Calculated properties

## NiHfS2 (space group P2_1/m)
DFT (r2SCAN) results
volume per atom: 16.9 Å³ per atom

## V5Ge2Si (space group I4/mcm)
DFT (r2SCAN) results
volume per atom: 13.4 Å³ per atom

## Zr2Cu3Zn2 (space group R-3m)
DFT (r2SCAN) results
volume per atom: 15.6 Å³ per atom

## CsBiF6 (space group Fm-3m)
DFT (r2SCAN) results
volume per atom: 31.1 Å³ per atom
experiment: CsBiF6 (R-3): volume 18.78 Å³/atom (diffraction)

## CaPt4Pb2 (space group I4/mcm)
DFT (r2SCAN) results
volume per atom: 20.9 Å³ per atom

## Gd2NBr2 (space group P3m1)
r2SCAN+rVV10 results
volume per atom: 23.1 Å³ per atom

## BaCrF6 (space group R-3m)
r2SCAN+rVV10 results
volume per atom: 13.6 Å³ per atom
experiment: volume 13.83 Å³/atom (diffraction)

## Na2SnO2 (space group P212121)
DFT (r2SCAN) results
volume per atom: 16.3 Å³ per atom

## CoRhO4 (space group Fdd2)
DFT (r2SCAN) results
volume per atom: 9.4 Å³ per atom

## SrIrZn2 (space group Cmcm), spin-restricted
DFT (r2SCAN) results
volume per atom: 21.4 Å³ per atom

## CaY2ThTe6 (space group C2/m)
r2SCAN+rVV10 results
volume per atom: 35.7 Å³ per atom

## CsSn2BrCl4 (space group I4/mcm)
r2SCAN+rVV10 results
volume per atom: 31.6 Å³ per atom

## Li3AsO4 (space group I-42m)
DFT (PBE) results
volume per atom: 10.8 Å³ per atom

## EuCr2Os4Si2 (space group I4/mmm)
DFT (r2SCAN) results
volume per atom: 15.3 Å³ per atom

## KSiBO4 (space group P6_3)
hybrid DFT (HSE06) results
volume per atom: 11.7 Å³ per atom

## La2MoO6 (space group Ccce)
DFT (PBE) results
volume per atom: 15.3 Å³ per atom
experiment: La2MoO6 (I-42m): volume 14.85 Å³/atom (diffraction)

## CrV2O6 (space group P4_2/mnm)
DFT (r2SCAN) results
volume per atom: 9.7 Å³ per atom

## Ra2FeRuO6 (space group P63mc)
r2SCAN+U results
volume per atom: 14.3 Å³ per atom

## LiAgMnS2 (space group Fdd2)
DFT (r2SCAN) results
volume per atom: 19.2 Å³ per atom

## Li5Pd6In5 (space group P-1)
r2SCAN+rVV10 results
volume per atom: 16.2 Å³ per atom

## CsMnBr3 (space group P6_3/mmc)
r2SCAN+U+rVV10 results
volume per atom: 32.1 Å³ per atom
experiment: volume 32.76 Å³/atom (diffraction)

## ordered Ba0.5Sr0.5CuAs (space group P-3m1)
DFT (r2SCAN) results
volume per atom: 23.7 Å³ per atom

## MnRuBr5 (space group C2/m)
r2SCAN+U+rVV10 results
volume per atom: 26.8 Å³ per atom

## CuAlSi2N4 (space group I-4)
r2SCANh results
volume per atom: 9.8 Å³ per atom